According to r2SCAN+D3(BJ), arsenic at the tellurium position (site 1 of 2) in MoSeTe (Pmn21) (doped with 25% arsenic) has an a-axis lattice constant of 3.367 Å, a cell parameter along the b axis of 6.166 Å, a cell length c of 12.78 Å, an average distance from the dopant site to its 3 nearest neighbors of 2.525 Å and a volume change per atom of -5.229 %.

At the PBE level, chlorine at the selenium position in SnGe2SeTe2 (P3m1) (1 out of 4) shows an a-axis lattice constant of 4.251 Å, a cell length c of 11.00 Å, an average distance from the dopant site to its 6 nearest neighbors of 3.110 Å and a volume change per atom of 0.919 %.

At the r2SCAN level, tantalum diarsenide (C2/m) shows an a-axis lattice constant of 9.370 Å, a cell parameter along the b axis of 3.420 Å and a cell length c of 7.801 Å. In experiments on TaAs2 (C2/m), a = 9.329, b = 3.385, c = 7.753 Å (powder XRD, on the paper's own axes).

At the r2SCAN level, palladium monosilicide (P213) shows an a-axis lattice constant of 4.844 Å.

At the PBE level, ordered In0.25Ga0.75As (Cm) shows an a-axis lattice constant of 7.169 Å, a cell parameter along the b axis of 4.148 Å, a cell length c of 13.78 Å, a volumetric mass density of 5.133 g/cc, a mean distance to the closest neighbouring atom of 2.507 Å and a mean bond length at the In site for 4-fold coordination of 2.621 Å.

At the r2SCAN level, TiTaCN (R3m) shows an a-axis lattice constant of 3.080 Å and a cell length c of 15.19 Å.

At the PBEsol level, germanium at the arsenic position (site 2 of 4) in Ga5AlP2As4 (Pm) (doped with 25% germanium) shows an a-axis lattice constant of 6.852 Å, a cell parameter along the b axis of 3.924 Å, a cell length c of 9.766 Å, an average distance from the dopant site to its 4 nearest neighbors of 2.444 Å and a volume change per atom of 0.223 %.

According to PBE, manganese at the iron position in FeTeSe (Pmn21) (doped with 12.5% manganese) has an a-axis lattice constant of 3.751 Å, a cell parameter along the b axis of 5.050 Å, a cell length c of 6.047 Å, an average distance from the dopant site to its 6 nearest neighbors of 2.500 Å and a volume change per atom of 0.660 %.

According to PBEsol, strontium gallium tantalate (I4/m) has an a-axis lattice constant of 5.549 Å, a cell length c of 7.935 Å, a volumetric mass density of 7.093 g/cc, a mean distance to the closest neighbouring atom of 2.106 Å and a mean bond length at the Sr site for 12-fold coordination of 2.789 Å. Experimentally, it has a = 5.575, c = 7.895 Å (295 K, neutron powder diffraction).

According to PBE, Cl substituting for O (next to 2 Si) in TiGeSi2N4O2 (P1) (25% Cl) has an a-axis lattice constant of 5.146 Å, a cell parameter along the b axis of 5.692 Å, a cell length c of 5.707 Å, an average distance from the dopant site to its 2 nearest neighbors of 2.321 Å and a volume change per atom of 7.409 %.

At the PBE level, substitutional palladium in face-centered cubic iridium (1 out of 27) shows an a-axis lattice constant of 3.874 Å, an average distance from the dopant site to its 12 nearest neighbors of 2.761 Å and a volume change per atom of 0.152 %.

At the PBE level, ordered Ga0.25Al0.75Sb (R3m) shows an a-axis lattice constant of 4.405 Å, a cell length c of 43.12 Å, a volumetric mass density of 4.383 g/cc, a mean distance to the closest neighbouring atom of 2.696 Å and a minimum interatomic distance of 2.692 Å.

According to PBE, PbSnSe2 (P4/nmm) has an a-axis lattice constant of 4.335 Å, a cell length c of 12.33 Å, a volumetric mass density of 6.935 g/cc, a mean distance to the closest neighbouring atom of 3.009 Å and a minimum interatomic distance of 2.953 Å.

At the PBE level, matlockite-type BaFCl shows an a-axis lattice constant of 4.443 Å and a cell length c of 7.346 Å. Experiment gives it a = 4.38, c = 7.23 Å (E01 type, X-ray diffraction).

According to PBE, InSn2 (P21) has an a-axis lattice constant of 4.492 Å, a cell parameter along the b axis of 8.370 Å, a cell length c of 9.101 Å, a volumetric mass density of 6.889 g/cc, a mean distance to the closest neighbouring atom of 3.059 Å and an angle between the a and c axes of the conventional cell of 97.00 degrees.

At the PBE+D3(BJ) level, LaOBiS2 (P4/nmm) shows an a-axis lattice constant of 4.021 Å, a cell length c of 13.91 Å, a volumetric mass density of 6.321 g/cc, a mean distance to the closest neighbouring atom of 2.521 Å and an average spacing between neighboring layers of 13.91 Å. When it is measured, a = 4.065, c = 13.861 Å (tetragonal layered, CeOBiS2 type, 300 K, synchrotron powder XRD).

At the PBEsol level, TiRuNiGa (P4mm) shows an a-axis lattice constant of 3.062 Å, a cell length c of 5.630 Å, a volumetric mass density of 8.724 g/cc, a mean distance to the closest neighbouring atom of 2.551 Å and a minimum interatomic distance of 2.532 Å.

According to r2SCAN, sulfur at the carbon position in Re2C (P63/mmc) (1 out of 8) has an a-axis lattice constant of 2.877 Å, a cell length c of 9.899 Å, an average distance from the dopant site to its 6 nearest neighbors of 2.263 Å and a volume change per atom of 2.738 %.

At the LDA level, germanium at the silicon position (site 1 of 2) in MgZnSi2O6 (R3) (1 out of 8) shows an a-axis lattice constant of 4.746 Å, a cell length c of 13.56 Å, an average distance from the dopant site to its 6 nearest neighbors of 1.884 Å and a volume change per atom of 1.263 %.

According to r2SCAN, GeSi3O8 (C2) has an a-axis lattice constant of 7.057 Å, a cell parameter along the b axis of 7.052 Å and a cell length c of 6.927 Å.

According to PBE, YSc4N5 (C2/m) has an a-axis lattice constant of 10.78 Å, a cell parameter along the b axis of 3.249 Å, a cell length c of 7.973 Å, a volumetric mass density of 4.629 g/cc, a mean distance to the closest neighbouring atom of 2.236 Å and an angle between the a and c axes of the conventional cell of 119.5 degrees.

According to PBEsol, Sn substituting for Ge in WGeSi (I4mm) (1 in 9) has an a-axis lattice constant of 3.270 Å, a cell length c of 8.067 Å, an average distance from the dopant site to its 10 nearest neighbors of 2.730 Å and a volume change per atom of 1.786 %.

At the PBEsol level, Sr2RuNbO6 (I4/m) shows an a-axis lattice constant of 5.572 Å, a cell length c of 7.945 Å, a volumetric mass density of 6.262 g/cc, a mean distance to the closest neighbouring atom of 2.109 Å and a minimum interatomic distance of 1.975 Å.

According to PBE, scandium orthoniobate (Pmc21) has an a-axis lattice constant of 3.350 Å, a cell parameter along the b axis of 5.380 Å and a cell length c of 7.506 Å.